First-principles data

Crystal  Space group  Case  Functional  Remark  Highest zone-center phonon frequency [cm⁻¹]  expt.
BeCuF4  P21/c, No. 14  -  HSE06  without LO-TO splitting  699  -
Pb2Sn2HgS5  Cm, No. 8  -  PET-MAD-S 1.6 (machine-learned potential)  without LO-TO splitting  332  -
C6N6O3  P63/m, No. 176  at 4 GPa  rVV10  without LO-TO splitting  2190  -
MgTiPtPd  F-43m, No. 216  -  PET-OMat-S (machine-learned potential)  without LO-TO splitting  288  -
HgCd4STe4  R3m  +1.6% biaxial strain in the (0001) plane, other dimensions held  MACE-MPA-0 (machine-learned potential)  without LO-TO splitting  240  -
wulfenite (PbMoO4)  I41/a  at 6 GPa  PBEsol  without LO-TO splitting  876  PbMoO4 (tetragonal wulfenite, I41/a) at ambient pressure: highest zone-centre phonon 876 cm⁻¹ (powder, Raman spectroscopy)
Ni5GaAs  P4/mmm, No. 123  -  PBEsol  without LO-TO splitting  315  -
galena (lead sulfide)  Fm-3m, No. 225  +1% uniaxial strain along [110]  optB88-vdW  without LO-TO splitting  43  unstrained PbS (Fm-3m): highest zone-centre phonon 65.04 cm⁻¹ (300 K, zone-centre TO phonon)
CsScS2  P63/mmc, No. 194  -4.5% uniaxial strain along [1-100], other dimensions held  r²SCAN  without LO-TO splitting  384  -
MoNi  Pmma, No. 51  -  r²SCAN  without LO-TO splitting  254  -
Pb4HgSSe4  R3m, No. 160  -  PET-OMat-S (machine-learned potential)  doubtful: it relaxed to a cell whose proportions differ from the given one's by over 8%; without LO-TO splitting  204  -
Ti3NbPd2  P4/mmm, No. 123  -  PET-OMat-S (machine-learned potential)  without LO-TO splitting  266  -
ordered In0.6Ga0.2Al0.2P  Cm, No. 8  -  PET-OMat-S+D3(BJ) (machine-learned potential)  without LO-TO splitting  429  -
RuPt2Zn  I-4m2  -  PET-OMat-S (machine-learned potential)  without LO-TO splitting  215  -
TeS2 (tellurium disulfide)  R-3m, No. 166  +2.4% uniaxial strain along [11-20]  rev-vdW-DF2  without LO-TO splitting  279  -
TaNbCu3Ru3  P4mm, No. 99  on the lattice of TaNbCu3Al3  r²SCAN  without LO-TO splitting  216  -
ordered Mg0.5Cd0.5Se  P4/mmm, No. 123  -  PBEsol  without LO-TO splitting  183  -
Y6TeO12  R-3, No. 148  -  HSE06  without LO-TO splitting  723  -
MgCdO2  R3m  -  PBEsol  without LO-TO splitting  556  -
TaWNb2P4  Fmm2  -  PET-OMat-S (machine-learned potential)  without LO-TO splitting  397  -
HfV3C4  Pmm2, No. 25  -  r²SCAN  without LO-TO splitting  716  -
rock-salt magnesium telluride  -  -  PBEsol  without LO-TO splitting  156  MgTe (phase not stated): zone-centre TO phonon 235 cm⁻¹ (300 K, Raman spectroscopy)
orthorhombic tridymite (silica)  C2221, No. 20  +0.5% biaxial strain in the (001) plane  PBEsol  without LO-TO splitting  1233  unstrained SiO2 (rutile (stishovite), P42/mnm): highest zone-centre phonon 967 cm⁻¹ (Raman scattering)
ZnAlPS  R3m, No. 160  -  PBEsol  without LO-TO splitting  453  -
CaAuCu4  F-43m, No. 216  -  PET-MAD-S 1.6 (machine-learned potential)  without LO-TO splitting  268  -
Zr2In2N  R-3m, No. 166  -  PET-MAD-S 1.6 (machine-learned potential)  without LO-TO splitting  467  -
Mg4Sc4ZnCu  Cmmm, No. 65  -  PBEsol  without LO-TO splitting  250  -
ScRuNiGa  F-43m, No. 216  -  r²SCAN  without LO-TO splitting  271  -
CuAl2-type diiron boride  -  -  HISS  without LO-TO splitting  567  -
Sr2Ru4Ge2AsP  Amm2  -2% biaxial strain in the (100) plane  r²SCAN  without LO-TO splitting  387  -
Ir3Ga2B  Pmm2  -  PBEsol  without LO-TO splitting  624  -
In2Al2N3As  Cmm2, No. 35  at 4.5 GPa  r²SCAN  without LO-TO splitting  644  -